DFT results

With HSE06+D3(BJ), we obtain for GeO8Si3 (Cmmm, No. 65) (-1.5% uniaxial strain parallel to [010]) a calculated band gap of 5.7 eV.
Calculations on HfSi4TiZr2 (Pmm2, No. 25) with r²SCAN+rVV10 yield a density of states within about 0.2 eV of the Fermi level of 0.389 states/eV per atom.
With HSE06@PBE, we obtain for AlAs2In3P2 (Pmm2, No. 25) a calculated band gap of 1.0 eV.
With r2SCAN, we obtain for vanadium(IV) oxide(B) (C2/m, No. 12) a density of states within about 0.4 eV of the Fermi level of 0.371 states/eV per atom, a spin polarisation near the Fermi level of 99.97 % and a largest spin moment on one atom of 1.175 μB.
With SevenNet-l3i5 (machine-learned potential), we obtain for Ag3Bi2S6Sb (P-3m1, No. 164) (remark: without LO-TO splitting) a highest zone-center phonon of 249 cm-1.
With PBEsol, we obtain for BrCl3K4 (R-3m, No. 166) a bulk modulus of 18 GPa.
Calculations on diamond-cubic germanium with LAK (remark: without LO-TO splitting) yield a highest zone-center phonon of 290 cm-1. In the lab, Ge (Fd-3m) shows a highest zone-centre phonon of 300.7 cm⁻¹ (diamond, single crystal, 298 K, Raman scattering).
With GFN1-xTB (tight binding), we obtain for Mo3Se8W (Imm2, No. 44) (+3.6% (010) biaxial strain) a volume of 21 Å³/atom.
With PBEsol, we obtain for Ba2ClP (R-3m, No. 166) (+1.5% (10-10) biaxial strain) a lattice constant a of 4.568 Å, a lattice constant c of 22.67 Å, a density of 4.096 g/cm³, a mean distance to the nearest neighbour of 3.188 Å, a shortest distance from Cl to its first shell of neighbours of 3.356 Å and a longest distance from Cl to its first shell of neighbours of 3.388 Å. Experimentally, unstrained Ba2ClP (R-3m) has a = 4.631, c = 22.71 Å (diffraction). Experimentally, unstrained Ba2ClP (anti-α-NaFeO2 type, R-3m) has a density of 4.01 g/cm³.
Calculations on Fe2In4O9 (Pbam, No. 55) with r2SCAN yield a magnetic moment of 0.0 μB/atom.
With r2SCAN, we obtain for InGaAsSb (R3m) (+3% biaxial strain in the (10-10) plane) a volume of 30 Å³/atom.
With WC, we obtain for RuSi2Ti (P4/mmm, No. 123) a density of states within about 0.2 eV of the Fermi level of 0.603 states/eV per atom and a mean Fermi velocity of 4.405 10⁵ m/s.
Calculations on N3Ta2W (P-62m, No. 189) with PBE+rVV10L yield a density of states within about 0.2 eV of the Fermi level of 0.498 states/eV per atom.
With PBEsol, we obtain for C2Si9Sn (Cm, No. 8) a density of states within about 0.4 eV of the Fermi level of 0.126 states/eV per atom.
Calculations on NbIr3 (Pm-3m) with vdW-DF-cx yield a volume of 15 Å³/atom. Measurements on it find a volume of 14.72 Å³/atom (diffraction).
Calculations on CGeSi2 (P-4m2, No. 115) with MS2 yield a density of states at the Fermi level of 0.102 states/eV per atom.
Calculations on beta-disilver telluride (P21/c, No. 14) (-4.5% equibiaxial strain in (010), other strain components zero) with MACE-MPA-0 (machine-learned potential) yield an energy relative to the unstrained cell of 42.24 meV/atom and a mean in-plane stress, positive in tension of -7.347 GPa.
With PBEsol, we obtain for Al3GaN4 (P-43m, No. 215) (at 12 GPa) a volume of 10 Å³/atom.
Calculations on CPbSiSn (Pmm2, No. 25) (lattice fixed to that of GeSiCSn) with r2SCAN yield a density of states within about 0.2 eV of the Fermi level of 0.230 states/eV per atom and a mean Fermi velocity of 9.269 10⁵ m/s.
With PBEsol, we obtain for HINa2O (Pnma, No. 62) (remark: doubtful) a hole mass (harmonic mean over directions) of 2.737 m_e.
Calculations on Au2Pb (Fd-3m) (-1.6% biaxial strain in the (001) plane) with PBEsol (remark: doubtful: the k-mesh, or the interpolation on it, may be too coarse) yield a volume of 21 Å³/atom. Experiment gives unstrained Au2Pb (Fd-3m) a volume of 20.75 Å³/atom (diffraction).
With r2SCAN, we obtain for Al3O6Ti (R3, No. 146) (lattice fixed to that of YAl3O6) a magnetic moment of 0.1 μB/atom.
Calculations on Al2AsP (P3m1, No. 156) with PBEsol yield a lowest optical phonon at the zone centre (negative if imaginary) of 82.48 cm⁻¹.
Calculations on BaCaZr2O6 (Amm2) with PBEsol yield a calculated band gap of 3.4 eV.